Within G0W0+BSE, dehydroxylated pyrophyllite (Al2Si4O11) is found to have a binding energy of the lowest zero-momentum exciton of 1.145 eV, an E_opt (first bright exciton) of 6.067 eV and a refractive index n at 589 nm with electron-hole interaction of 1.584.
Pd3Pt (space group I4/mmm) (on the lattice of Rh3Pt) was studied in HSE06, where its N(E) within ~0.2 eV of E_F equals 1.325 states/eV per atom and its mean magnitude of the group velocity on the Fermi surface equals 3.605 10⁵ m/s.
Within PET-OMat-S (machine-learned potential), W3TiC2Si2 (space group P3m1, trigonal) is found to have a G_VRH of 103.5 GPa, a Hill-averaged Young's modulus of 268.1 GPa, a c11 of 313.6 GPa, a c12 of 141.4 GPa, a c13 of 181.6 GPa and a c33 of 336.4 GPa.
WTiCN (space group R3m, rhombohedral) (at 7.5 GPa) was studied in rSCAN, where its N(E) within ~0.2 eV of E_F equals 0.314 states/eV per atom and its mean magnitude of the group velocity on the Fermi surface equals 6.614 10⁵ m/s.
CaInLaGa (space group F-43m, cubic) was studied in GGA-PBEsol, where its average volume per atom equals 26.8 Å³ per atom.
Li2CaBr4 (space group C2/m) was studied in PET-OMat-S (machine-learned potential), where its average volume per atom equals 30.1 Å³ per atom.
Within GGA-PBEsol, MnCaSe2 (space group R-3m, rhombohedral) (remark: not the ground state) is found to have a maximum spin magnetic moment on a single atom of 4.428 Bohr magnetons.
Experiment gives La2O3 (C-form, Ia-3) an optical gap of 5.6 eV (film, onset of strong absorption, UV absorption edge). Within HSE06, hexagonal La2O3 is found to have a calculated minimum vertical band gap of 5.416 eV.
When InVO4 (Cmcm) is measured, the volume is 13.53 Å³/atom (diffraction). wolframite-type InVO4 (space group P2/c, monoclinic) was studied in SevenNet-l3i5 (machine-learned potential), where its average volume per atom equals 11.5 Å³ per atom.
Within r²SCAN, LiSbAs2 (space group I-42d, tetragonal) is found to have a wavenumber of the lowest-lying optical phonon at the Brillouin zone centre (negative if imaginary) of 46.96 cm⁻¹.
Within HSE06, SrCaAuSb (space group F-43m, cubic) (+1.5% strain along [100], no Poisson relaxation) is found to have a wavenumber of the lowest-lying optical phonon at the Brillouin zone centre (negative if imaginary) of 41.48 cm⁻¹.
Pd2In (space group P-1, triclinic) was studied in HSEsol, where its average volume per atom equals 16.0 Å³ per atom.